Simulation summary

With r²SCAN, we obtain for CuPt-ordered In0.5Al0.5P a calculated widest gap near the Fermi level of 1.706 eV and a calculated gap between filled and empty levels of 1.706 eV. When In0.5Al0.5P (alloy, F-43m) is measured, the smallest direct gap is 2.69 eV (film, 5 K).
With GGA-PBE, we obtain for a neutral aluminum-on-gallium antisite (Al_Ga) in GaAlBAs3 (No. 156) (supercell size: 24 atoms) a calculated widest gap near the Fermi level of 0.211 eV and a calculated gap between filled and empty levels of 0.211 eV.
Calculations on a (001) film of PbSe (about 9 Å thick, with Sr for the outermost Pb) with HSE yield a calculated band gap of 1.81 eV.
Calculations on Mg6SSe2Te3 (No. 8) with PBE+D3(BJ) yield a formation energy of -1.04 eV per atom.
With GGA-PBEsol, we obtain for Mg3ZnCd2S3Se3 (No. 8) an electron effective mass of 0.16 electron masses.
With GGA-PBE, we obtain for the (110) surface of 3C-SiC (F-43m) (12.4 Å film, hydrogen-capped) a calculated smallest direct gap of 1.815 eV. Experiment gives bulk SiC (3C, F-43m) a smallest direct gap of 5.8 eV (X5v-X1c critical point transition, assigned with band calculation, reflectivity).
Calculations on a two-dimensional (2D) nanosheet of H2CdO2 (No. 164) (number of layers: 4) with HSE06@PBE yield an ionization energy of 5.56 eV.
Calculations on the (1 1 0) face of LaPtGe (No. 109) (7.5 Å thick film) with GGA-PBEsol yield a surface energy of 1.15 J/m².
Calculations on the (11-20) face of alpha-alane (AlH3) (6.7 Å thick film) with GGA-PBE yield a surface energy of 0.57 J/m².
With GGA-PBEsol, we obtain for ordered Sc0.6Al0.4N (No. 139) a lattice constant a of 3.075 Å and a lattice constant c of 21.59 Å.
With HSE03, we obtain for a (0001) film of Rb3Bi (about 12 Å thick, with K for the outermost Rb) a calculated smallest direct gap of 0.467 eV.
With MACE-MPA-0 (machine-learned potential), we obtain for the (1 0 0) face of bronze-phase TiO2 (5.8 Å thick film) a surface energy of 0.35 J/m². As measured, TiO2 (rutile, P42/mnm) has a mean surface energy of 2.2 J/m² (anhydrous surface).
Calculations on ThFe3 (No. 166) with PET-OMat-S (machine-learned potential) yield a volume of 15.8 Å³ per atom. In experiments on it, the volume is 16.27 Å³/atom (diffraction).
Calculations on AuCuSn2 (R3) with GGA-PBE yield a lattice constant a of 7.492 Å and a lattice constant c of 16.03 Å.
Calculations on the (0 0 1) face of Ni3Sn2Sb2 (No. 12) (5.0 Å thick film) with r²SCAN yield a calculated band gap of 0.00 eV.
Calculations on ordered GaSe0.75S0.25 (No. 8) with rVV10 yield a volume of 24.8 Å³ per atom.